ordered In0.5Ga1.5O3 in R3, #146, +2.4% [0001] uniaxial strain by PBE => lowest ω_opt(Γ) (< 0 if imaginary) 125.4 cm^-1
ScGaAl4N6 in Cm, #8 by PET-MAD-S 1.6 (machine-learned potential) => lowest ω_opt(Γ) (< 0 if imaginary) 135.8 cm^-1
fluorite CdF2, lattice parameters set to CaF2 values by PBE+D3 => lowest ω_opt(Γ) (< 0 if imaginary) 200.4 cm^-1, average high-frequency dielectric constant 2.817, polarization-averaged long-wavelength refractive index 1.678, extraordinary minus ordinary refractive index 0.000 [measured: unstrained CdF2 (Fm-3m): electronic permittivity 2.4, refractive index 1.562 (at 589 nm)]
PbZrO3 in P4mm, #99, (001) biaxial strain, ε∥ = +1.5%, ε⊥ = 0 by MACE-MPA-0 (machine-learned potential) => lowest ω_opt(Γ) (< 0 if imaginary) -65.64 cm^-1
ordered Cd0.5Hg0.5S0.5Te0.5 in R3m, #160 by r2SCAN => lowest ω_opt(Γ) (< 0 if imaginary) 20.83 cm^-1
C14 TaCr2, at 20 GPa by SevenNet-l3i5 (machine-learned potential) => lowest ω_opt(Γ) (< 0 if imaginary) 83.84 cm^-1
BaVBi2 in I4/mmm, #139 by SevenNet-l3i5 (machine-learned potential) => lowest ω_opt(Γ) (< 0 if imaginary) 19.72 cm^-1
La2BiF2Cl in P4mm, #99 by r2SCAN => lowest ω_opt(Γ) (< 0 if imaginary) 53.34 cm^-1